Compound; Symmetry; lab value; Functional; Remark; E_form [eV atom⁻¹]
orthorhombic CuBiF4; Cmmm, no. 65; -; GGA-PBEsol; -; -1.75
hexagonal NbMoTe4; P-6m2, no. 187; -; r2SCAN+rVV10; doubtful: it includes the strain energy of another functional's geometry; -0.40
TaNbC2; R-3m; -; LDA; -; -0.70
tetragonal RbCsCuBr4; I-4m2, no. 119; -; GGA-PBEsol; -; -1.17
orthorhombic ordered Zr0.75Ti0.25Se2; Amm2, no. 38; -; GGA-PBE; -; -1.17
orthorhombic PbZnSSe; Pmm2, no. 25; -; GGA-PBE; -; -0.44
rhombohedral ordered Sn0.5Ge0.5S; R-3m, no. 166; -; WC; -; -0.51
tetragonal Zn4SnSiO8; I-4, no. 82; -; SevenNet-l3i5+D3(BJ) (machine-learned potential); -; -1.72
KBa2Bi3O9; P-3m1; -; GGA-PBEsol; -; -1.72
hexagonal SiTa; P6_3/mmc, no. 194; -; optB86b-vdW; -; -0.26
rhombohedral Mg2SnGeO6; R3, no. 146; -; vdW-DF-C09; doubtful: it includes the strain energy of another functional's geometry; -2.37
rhombohedral Mo6Cr7; R-3m, no. 166; -; LDA; doubtful: it includes the strain energy of another functional's geometry; 0.12
hexagonal BeSiN2; P-6m2, no. 187; -; GGA-PBE; doubtful; -0.14
rhombohedral RuNiSi4; R-3m, no. 166; -; GGA-PBE; doubtful: it includes the strain energy of another functional's geometry; -0.30
CdZn2Ga2O6; R3m; -; GGA-PBEsol; -; -1.56
rhombohedral NaCu3O2; R-3m, no. 166; -; SevenNet-l3i5 (machine-learned potential); -; -0.65
orthorhombic NbZr2TiSi8; Amm2, no. 38; -; GGA-PBEsol; -; -0.66
orthorhombic CaHfPt2; Amm2, no. 38; -; LDA; -; -0.91
trigonal Cu2AuIn2; P3m1, no. 156; -; r²SCAN; doubtful: it includes the strain energy of another functional's geometry; -0.11
monoclinic Pd2TeSeS2; P2_1, no. 4; -; r²SCAN; doubtful: it includes the strain energy of another functional's geometry; -0.31
V2WCN2; Pm; -; GGA-PBEsol; -; -0.69
rhombohedral Hg2Zn5S6Te; R3m, no. 160; -; PET-OMat-S (machine-learned potential); -; -0.52
hexagonal HfVN2; P-6m2, no. 187; -; GGA-PBE; doubtful: it includes the strain energy of another functional's geometry; -1.16
rutile TiO2; -; formation enthalpy -3.261 eV/atom (298 K, CODATA review of thermochemical data); SCAN; doubtful: it includes the strain energy of another functional's geometry; -3.42